## rutile-type manganese(II) fluoride
BLYP results
remark: of the electrons alone, at long wavelengths
RI: 1.69
Δn: 0.0119
expt.: refractive index 1.476 (rutile, single crystal), size of the birefringence 0.029 (at 632 nm)

## delta-aluminum oxyhydroxide in Pmn21
LAK results
calculated VBM–CBM gap: 6.84 eV

## B20 manganese monosilicide in P213
SCAN results
formation energy per atom: -0.34 eV per atom
expt.: formation enthalpy -14.48 kcal/mol (298 K)

## c-zirconium(IV) nitride in I-43d
HSE results
volume: 10.9 Å3/atom
expt.: volume 10.94 Å³/atom (diffraction)

## In2Te3 in Imm2, on the r2SCAN+rVV10 structure
G₀W₀@PBE results
calculated minimum direct band gap: 0.94 eV
expt.: In2Te3 (F-43m): smallest direct gap 1.14 eV (298 K)

## fcc rhodium
GGA-PBE results
bulk elastic modulus: 259 GPa
expt.: bulk modulus 271 GPa (fcc)

## CsBi4Te6 in C2/m
BLYP results
remark: it relaxed far from the starting structure
calculated minimum direct band gap: 0.51 eV
expt.: band gap 0.1 eV (approximate value)

## Li2BeF4 in R-3
r2SCAN+D3 results
formation energy per atom: -3.34 eV per atom
expt.: formation enthalpy -2274 kJ/mol (298 K)

## orthorhombic gadolinium aluminate
vdW-DF3-opt2 results
bulk elastic modulus: 194 GPa
expt.: bulk modulus 203 GPa (perovskite, isotropic aggregate)

## rock-salt sodium iodide
PET-OMAD, harmonic, on a structure that the potential relaxed and DFT didn't results
remark: without LO-TO splitting
highest phonon wavenumber at q = 0 (without LO–TO splitting): 114 cm⁻¹
expt.: NaI (Fm-3m): highest zone-centre phonon 115 cm⁻¹ (film, far-infrared transmission)

## hexagonal Y5Sn3 in P63/mcm
RPBE results
volume: 29.5 Å3/atom
expt.: volume 28.03 Å³/atom (diffraction)

## rock-salt SrO in Fm-3m
revPBE results
highest Γ phonon frequency (with NAC): 437 cm⁻¹
νLO(Γ): 437 cm⁻¹
expt.: zone-centre LO phonon 487 cm⁻¹ (cubic)